Computed values

At the MGGAC level, VCoGe (space group Pnma, No. 62) ((001)-plane biaxial strain: -0.8%) shows a calculated Eg of 0.00 eV. According to hybrid DFT (HSE06), SrIn2O4 (space group Ama2) has a calculated Eg of 2.81 eV. When SrIn2O4 (orthorhombic, Pnma) is measured, the band gap is 3.67 eV (powder, diffuse reflectance). At the DFT (PBEsol) level, FeCo3B4 (space group Pm, No. 6) (uniaxial [010] strain of -2.25%, laterally clamped) shows a calculated Eg of 0.00 eV. At the PBEsol+SOC level, TiMnAs (space group P-62m, No. 189) shows a calculated Eg of 0.00 eV. At the DFT (PBEsol) level, TaIrCo4 (space group F-43m, No. 216) shows a calculated Eg of 0.00 eV. According to HSE12s, LuPt2Al (space group Fm-3m) has a calculated Eg of 0.00 eV. At the PBEsol+DMFT level, TiMnCo4 (space group F-43m, No. 216) shows a calculated Eg of 0.00 eV. At the rMS-RPBEl level, Fe3CoPdNi (space group P4mm, No. 99) shows a calculated Eg of 0.00 eV. According to LAK, PbGeS2 (space group P4/mmm, No. 123) has a calculated Eg of 0.37 eV. According to evGW@r2SCAN, HgGaCl4 (space group P-1, No. 2) (pressure: 4 GPa) has a calculated Eg of 5.27 eV. According to DD-r2SCANH, dolomite CaMgC2O6 (space group R-3, No. 148) (uniaxial [11-20] strain of +1.6%, laterally clamped) has a calculated Eg of 9.74 eV. According to TPSSh, FeTeCl7 (space group P1, No. 1) has a calculated Eg of 2.51 eV.